DFT results

Q: What does PBE give for a (100) slab of α-PbO2-type germanium(IV) oxide [Pbcn, No. 60] (4.3 Å thick film) (remark: doubtful: it includes the strain energy of another functional's geometry)?
A: The specific surface energy is 1.26 J m-2.

Task: estimate the r2SCAN result for a (010) slab of hafnium titanium molybdenum carbide (Hf2TiMoC4) [C2/m, No. 12] (6.3 Å thick film).
Answer: computed band-gap energy 0.00 eV

Task: estimate the r²SCAN+SOC result for Cl substituting for C (next to 6 Ti) in TiVRuC [P-3m1] (1 in 8).
Answer: density of electronic states g(E) within roughly 0.4 eV on either side of the Fermi level 0.670 states/eV per atom

Q: What does PBEsol give for the (110) surface of TaCo2Al [P4/mmm] (3.9 Å film)?
A: The average nearest-neighbor distance ⟨d_NN⟩ is 2.454 Å, the film thickness (nucleus to nucleus) is 2.253 Å and the shortest nearest-neighbor distance is 2.435 Å.

Task: estimate the PET-OMAD-S (machine-learned potential) result for the (11-20) surface of TaNb2HfC3 [R3m] (4.8 Å film).
Answer: specific surface energy 3.14 J m-2

Q: What does PBE+D3(BJ) give for an ultrathin sheet of Hf2TaS2Se4 [Cm, No. 8] (number of layers: 1)?
A: The density of electronic states g(E) within roughly 0.2 eV on either side of the Fermi level is 0.310 states/eV per atom.

Q: What does non-SCC DFTB+LJ (tight binding) give for an ultrathin sheet of 3R-moly disulfide [R3m, No. 160] (2 ML)?
A: The electron effective mass m* is 0.60 m_0.

Q: What does LDA give for the point defect P(Ge) (next to 4 Si) in Si7C3Ge4 [R3m, No. 160] (P doping level: 25%)?
A: The density of electronic states g(E) within roughly 0.4 eV on either side of the Fermi level is 0.194 states/eV per atom.

Q: What does PET-OMat-S (machine-learned potential) give for a sheet of AlBN2?
A: The maximum zone-centre vibrational frequency of the computational cell is 1258 cm-1.

Task: estimate the LDA result for an ultrathin sheet of Si3H (Br substitution at the outermost H sites).
Answer: computed band-gap energy 0.53 eV

Task: estimate the PBE result for a (100) slab of ε-Au3In (9.6 Å thick film).
Answer: density of electronic states g(E) within roughly 0.2 eV on either side of the Fermi level 0.438 states/eV per atom

Task: estimate the PBE result for the (010) surface of MgZn3O4 [Amm2] (4.0 Å film).
Answer: electron work function 5.59 eV

Q: What does PBE give for S substituting for N (site 2 of 4) in alpha-Si3N4 [P31c] (1 in 16) (remark: doubtful)?
A: The substitutional energy is 5.79 eV.

Q: What does PBE give for the neutral point defect V(As) (next to 2 Ti and 4 W) in titanium tungsten arsenide (TiWAs2) [Imm2, No. 44] (36-atom supercell at +1% (010) epitaxial strain ({100} in tetragonal indexing), pure-element chemical potentials) (remark: doubtful: it includes the strain energy of another functional's geometry)?
A: The E_f is 3.60 eV.

Task: estimate the PBE result for hafnium zirconium titanium oxide (HfZr2TiO8) [Pm, No. 6].
Answer: length of lattice vector a 5.298 Å, b 3.553 Å and cell length c 7.163 Å

Q: What does PBE+D4 give for Cd2Ca2AsPCl2 [Pmm2, No. 25]?
A: The cell volume per atom is 27.8 Å³/atom.

Task: estimate the PBE result for a (001) slab of CsGaS2-mC16 [C2/c, No. 15] (5.5 Å thick film).
Answer: VBM depth below vacuum 4.97 eV

Task: estimate the PBE result for In2Ga4PSb4As [Pm, No. 6].
Answer: cell volume per atom 29.2 Å³/atom

Q: What does PBEsol give for NiRhCuAl intermetallic [Pmm2, No. 25]?
A: The lowest Γ-point phonon frequency excluding acoustic modes (imaginary reported as negative) is 146.5 cm-1.

Q: What does LDA give for the (001) surface of SrNiO2 [Cmcm] (7.4 Å film)?
A: The maximum site-projected spin moment is 1.212 Bohr magnetons.

Task: estimate the SevenNet-0 (machine-learned potential) result for Sn3Si15Ge16Sb2 [Cm, No. 8] (dopants on nearby sites).
Answer: pair interaction energy (negative = attractive) 0.047 eV

Task: estimate the PBEsol+D3 result for ZnI2O6 [P3, No. 143] (remark: doubtful).
Answer: directionally averaged hole effective mass (harmonic mean) 1.889 m_0

Task: estimate the r2SCAN result for the (110) surface of ZnCdO2 [P4/mmm] (9.2 Å film).
Answer: specific surface energy 0.58 J m-2

Task: estimate the HSE03 result for a (010) slab of HfZrO4 (hafnium zirconate) [Pmmn, No. 59] (5.4 Å thick film).
Answer: VBM depth below vacuum 5.72 eV

Q: What does PBEsol give for Au2O3 (gold sesquioxide) [Fdd2, No. 43]?
A: The length of lattice vector a is 10.47 Å, the b is 12.81 Å, the cell length c is 3.910 Å, the calculated density is 11.19 g/cm3, the average nearest-neighbor distance ⟨d_NN⟩ is 1.979 Å and the shortest nearest-neighbor distance is 1.959 Å.
As measured, it has a = 10.52, b = 12.827, c = 3.838 Å (diffraction, on the paper's own axes) and a density of 10.61 g/cm³.

Task: estimate the PET-OMAD-S (machine-learned potential) result for SnGe [P3m1].
Answer: cell volume per atom 28.7 Å³/atom

Task: estimate the MACE-MPA-0 (machine-learned potential) result for the (101) surface of Zr2Au [I4/mmm] (15.7 Å film).
Answer: specific surface energy 1.73 J m-2

Task: estimate the PBE+D3(BJ) result for the point defect Cd(In) in InTe (indium(II) telluride) [P63/mmc, No. 194] (-1.2% (0001) epitaxial strain, dopant fraction 1/16).
Answer: substitutional energy 0.43 eV

Task: estimate the r2SCAN result for tin silicide (SnSi) [F-43m, No. 216].
Answer: compression modulus 64 GPa

Q: What does PBE give for a (100) slab of samarium platinum silicide (SmPtSi3) [I4mm, No. 107] (4.3 Å thick film)?
A: The net spin moment is 1.13 μB/atom.

Task: estimate the LDA result for a (11-20) slab of CuPt-ordered InAlP2 (4.0 Å thick film) (remark: doubtful: it includes the strain energy of another functional's geometry).
Answer: specific surface energy 0.78 J m-2

Q: What does r2SCAN give for lanthanum bismuth gallium bromide (La2BiGaBr3) [P4/mmm, No. 123]?
A: The computed band-gap energy is 0.00 eV.